{"compound": "AlB2-type VB₂", "method": "DFT-r2SCAN", "maximum phonon frequency [cm-1]": 974, "average phonon frequency [cm-1]": 542, "Debye temperature from the mean phonon frequency [K]": 1040, "maximum phonon gap [cm-1]": 112, "zero-point vibrational energy [meV per atom]": 100.8, "cv at 298 K [kJ/(kg K)]": 0.612, "experiment": "Debye temperature 880 K"}
{"compound": "Zn₂GaO₂N", "space_group": "No. 36", "method": "DFT-r2SCAN", "maximum phonon frequency [cm-1]": 739, "highest longitudinal-optic mode frequency at the Brillouin zone centre [cm-1]": 739, "average phonon frequency [cm-1]": 350, "Debye temperature from the mean phonon frequency [K]": 672, "maximum phonon gap [cm-1]": 61, "zero-point vibrational energy [meV per atom]": 65.2}
{"compound": "Hf₂FePtSb₂", "space_group": "No. 122", "method": "DFT-r2SCAN", "maximum phonon frequency [cm-1]": 293, "highest longitudinal-optic mode frequency at the Brillouin zone centre [cm-1]": 293, "average phonon frequency [cm-1]": 157, "Debye temperature from the mean phonon frequency [K]": 300, "maximum phonon gap [cm-1]": 20, "zero-point vibrational energy [meV per atom]": 29.1}
{"compound": "HP3-SiS₂", "method": "DFT-r2SCAN", "maximum phonon frequency [cm-1]": 588, "highest longitudinal-optic mode frequency at the Brillouin zone centre [cm-1]": 583, "average phonon frequency [cm-1]": 306, "Debye temperature from the mean phonon frequency [K]": 586, "maximum phonon gap [cm-1]": 45, "zero-point vibrational energy [meV per atom]": 56.8}
{"compound": "Mn(H₂PO₄)₂·2H₂O", "space_group": "No. 14", "method": "r²SCAN+U+rVV10", "maximum phonon frequency [cm-1]": 3415, "highest longitudinal-optic mode frequency at the Brillouin zone centre [cm-1]": 3415, "average phonon frequency [cm-1]": 926, "Debye temperature from the mean phonon frequency [K]": 1776, "maximum phonon gap [cm-1]": 1127, "zero-point vibrational energy [meV per atom]": 172.1}
{"compound": "MgTe", "space_group": "P42/mnm", "method": "r²SCAN+rVV10", "maximum phonon frequency [cm-1]": 308, "highest longitudinal-optic mode frequency at the Brillouin zone centre [cm-1]": 308, "average phonon frequency [cm-1]": 158, "Debye temperature from the mean phonon frequency [K]": 302, "maximum phonon gap [cm-1]": 57, "zero-point vibrational energy [meV per atom]": 29.3, "experiment": "MgTe (phase not stated): zone-centre LO phonon 292 cm⁻¹ (300 K, Raman spectroscopy)"}
{"compound": "Y₃GaS₆", "space_group": "No. 36", "method": "DFT-r2SCAN", "maximum phonon frequency [cm-1]": 386, "highest longitudinal-optic mode frequency at the Brillouin zone centre [cm-1]": 386, "average phonon frequency [cm-1]": 206, "Debye temperature from the mean phonon frequency [K]": 394, "maximum phonon gap [cm-1]": 10, "zero-point vibrational energy [meV per atom]": 38.2}
{"compound": "chalcopyrite CdGeP₂", "method": "DFT-r2SCAN", "maximum phonon frequency [cm-1]": 392, "highest longitudinal-optic mode frequency at the Brillouin zone centre [cm-1]": 392, "average phonon frequency [cm-1]": 222, "Debye temperature from the mean phonon frequency [K]": 425, "maximum phonon gap [cm-1]": 42, "zero-point vibrational energy [meV per atom]": 41.2, "experiment": "Debye temperature 340 K (chalcopyrite, calorimetric, 0 K value, low-temperature specific heat)"}
{"compound": "MnRhSe₂", "space_group": "No. 25", "method": "r²SCAN+rVV10", "maximum phonon frequency [cm-1]": 281}
{"compound": "Bi₂AsS₂", "space_group": "No. 12", "method": "r²SCAN+rVV10", "maximum phonon frequency [cm-1]": 325, "highest longitudinal-optic mode frequency at the Brillouin zone centre [cm-1]": 301, "average phonon frequency [cm-1]": 146, "Debye temperature from the mean phonon frequency [K]": 280, "maximum phonon gap [cm-1]": 25, "zero-point vibrational energy [meV per atom]": 27.2}
{"compound": "RbZn₄As₂P", "space_group": "No. 123", "method": "DFT-r2SCAN", "remark": "may be too low, without LO-TO splitting", "maximum phonon frequency [cm-1]": 297}
{"compound": "HgZnSe₂", "space_group": "No. 31", "method": "r²SCAN+rVV10", "maximum phonon frequency [cm-1]": 229, "highest longitudinal-optic mode frequency at the Brillouin zone centre [cm-1]": 229, "average phonon frequency [cm-1]": 127, "Debye temperature from the mean phonon frequency [K]": 243, "maximum phonon gap [cm-1]": 0, "zero-point vibrational energy [meV per atom]": 23.6}
{"compound": "CuFe₂Rh₃S₈", "space_group": "No. 160", "method": "DFT-r2SCAN", "remark": "may be too low, without LO-TO splitting", "maximum phonon frequency [cm-1]": 409}
{"compound": "BaTeF", "space_group": "No. 12", "method": "r²SCAN+rVV10", "maximum phonon frequency [cm-1]": 303, "highest longitudinal-optic mode frequency at the Brillouin zone centre [cm-1]": 302, "average phonon frequency [cm-1]": 130, "Debye temperature from the mean phonon frequency [K]": 249, "maximum phonon gap [cm-1]": 31, "zero-point vibrational energy [meV per atom]": 24.1}
{"compound": "YCuAl", "space_group": "No. 189", "method": "DFT-r2SCAN", "maximum phonon frequency [cm-1]": 307, "average phonon frequency [cm-1]": 170, "Debye temperature from the mean phonon frequency [K]": 327, "maximum phonon gap [cm-1]": 32, "zero-point vibrational energy [meV per atom]": 31.7, "cv at 298 K [kJ/(kg K)]": 0.392}
{"compound": "CoPd₂Te₂", "space_group": "No. 72", "method": "DFT-r2SCAN", "maximum phonon frequency [cm-1]": 296, "average phonon frequency [cm-1]": 136, "Debye temperature from the mean phonon frequency [K]": 261, "maximum phonon gap [cm-1]": 30, "zero-point vibrational energy [meV per atom]": 25.3, "cv at 298 K [kJ/(kg K)]": 0.227}
{"compound": "BaCdAsF", "space_group": "No. 129", "method": "DFT-r2SCAN", "maximum phonon frequency [cm-1]": 327, "highest longitudinal-optic mode frequency at the Brillouin zone centre [cm-1]": 327, "average phonon frequency [cm-1]": 136, "Debye temperature from the mean phonon frequency [K]": 260, "maximum phonon gap [cm-1]": 0, "zero-point vibrational energy [meV per atom]": 25.2}
{"compound": "SrPtSbO₆", "space_group": "No. 149", "method": "DFT-r2SCAN", "remark": "may be too low, without LO-TO splitting", "maximum phonon frequency [cm-1]": 666}
{"compound": "Mg₂ScCr₃S₈", "space_group": "No. 166", "method": "DFT-r2SCAN", "maximum phonon frequency [cm-1]": 410, "highest longitudinal-optic mode frequency at the Brillouin zone centre [cm-1]": 406, "average phonon frequency [cm-1]": 249, "Debye temperature from the mean phonon frequency [K]": 478, "maximum phonon gap [cm-1]": 0, "zero-point vibrational energy [meV per atom]": 46.4}
{"compound": "BaCaSnSb₂", "space_group": "No. 36", "method": "r²SCAN+rVV10", "remark": "may be too low, without LO-TO splitting", "maximum phonon frequency [cm-1]": 193}
{"compound": "La2(CN2)NCl", "space_group": "Cmmm", "method": "DFT-r2SCAN", "maximum phonon frequency [cm-1]": 2171, "highest longitudinal-optic mode frequency at the Brillouin zone centre [cm-1]": 2165, "average phonon frequency [cm-1]": 399, "Debye temperature from the mean phonon frequency [K]": 766, "maximum phonon gap [cm-1]": 716, "zero-point vibrational energy [meV per atom]": 74.3}
{"compound": "Y6WO12", "space_group": "R-3", "method": "DFT-r2SCAN", "maximum phonon frequency [cm-1]": 799, "average phonon frequency [cm-1]": 336, "Debye temperature from the mean phonon frequency [K]": 645, "maximum phonon gap [cm-1]": 95, "zero-point vibrational energy [meV per atom]": 62.6, "cv at 298 K [kJ/(kg K)]": 0.410}
{"compound": "Ca₃Cr₃N₅", "space_group": "No. 2", "method": "DFT-r2SCAN", "maximum phonon frequency [cm-1]": 702, "average phonon frequency [cm-1]": 327, "Debye temperature from the mean phonon frequency [K]": 628, "maximum phonon gap [cm-1]": 12, "zero-point vibrational energy [meV per atom]": 60.9, "cv at 298 K [kJ/(kg K)]": 0.631}
{"compound": "LuPd₂Sn", "space_group": "No. 225", "method": "DFT-r2SCAN", "maximum phonon frequency [cm-1]": 156, "average phonon frequency [cm-1]": 97, "Debye temperature from the mean phonon frequency [K]": 185, "maximum phonon gap [cm-1]": 0, "zero-point vibrational energy [meV per atom]": 18.0, "cv at 298 K [kJ/(kg K)]": 0.193, "experiment": "Debye temperature 246 K (cubic L21 Heusler, ceramic, calorimetric, relaxation calorimetry)"}
{"compound": "LuAlO₃ perovskite", "method": "DFT-r2SCAN", "maximum phonon frequency [cm-1]": 758, "highest longitudinal-optic mode frequency at the Brillouin zone centre [cm-1]": 758, "average phonon frequency [cm-1]": 402, "Debye temperature from the mean phonon frequency [K]": 771, "maximum phonon gap [cm-1]": 34, "zero-point vibrational energy [meV per atom]": 74.8}
{"compound": "Y₂TeO₆", "space_group": "No. 14", "method": "DFT-r2SCAN", "maximum phonon frequency [cm-1]": 745, "highest longitudinal-optic mode frequency at the Brillouin zone centre [cm-1]": 745, "average phonon frequency [cm-1]": 368, "Debye temperature from the mean phonon frequency [K]": 706, "maximum phonon gap [cm-1]": 22, "zero-point vibrational energy [meV per atom]": 68.4}
{"compound": "RbCdBr₃", "space_group": "No. 62", "method": "r²SCAN+rVV10", "maximum phonon frequency [cm-1]": 185, "highest longitudinal-optic mode frequency at the Brillouin zone centre [cm-1]": 185, "average phonon frequency [cm-1]": 92, "Debye temperature from the mean phonon frequency [K]": 176, "maximum phonon gap [cm-1]": 0, "zero-point vibrational energy [meV per atom]": 17.1}
{"compound": "Zr3Cu4Si6", "space_group": "I4/mmm", "method": "DFT-r2SCAN", "maximum phonon frequency [cm-1]": 509, "average phonon frequency [cm-1]": 234, "Debye temperature from the mean phonon frequency [K]": 449, "maximum phonon gap [cm-1]": 115, "zero-point vibrational energy [meV per atom]": 43.5, "cv at 298 K [kJ/(kg K)]": 0.414}
{"compound": "GeTe", "space_group": "Pmmn", "method": "r²SCAN+rVV10", "remark": "has imaginary modes; may be too low, without LO-TO splitting", "maximum phonon frequency [cm-1]": 175}
{"compound": "LiLa(CO₃)₂", "space_group": "No. 15", "method": "DFT-r2SCAN", "maximum phonon frequency [cm-1]": 1637, "highest longitudinal-optic mode frequency at the Brillouin zone centre [cm-1]": 1637, "average phonon frequency [cm-1]": 563, "Debye temperature from the mean phonon frequency [K]": 1079, "maximum phonon gap [cm-1]": 262, "zero-point vibrational energy [meV per atom]": 104.6}
{"compound": "SrAgTeF", "space_group": "No. 129", "method": "DFT-r2SCAN", "maximum phonon frequency [cm-1]": 340, "highest longitudinal-optic mode frequency at the Brillouin zone centre [cm-1]": 340, "average phonon frequency [cm-1]": 128, "Debye temperature from the mean phonon frequency [K]": 245, "maximum phonon gap [cm-1]": 25, "zero-point vibrational energy [meV per atom]": 23.8}
{"compound": "Ca₅As₄", "space_group": "No. 64", "method": "r²SCAN+rVV10", "maximum phonon frequency [cm-1]": 251, "average phonon frequency [cm-1]": 155, "Debye temperature from the mean phonon frequency [K]": 297, "maximum phonon gap [cm-1]": 0, "zero-point vibrational energy [meV per atom]": 28.8, "cv at 298 K [kJ/(kg K)]": 0.427}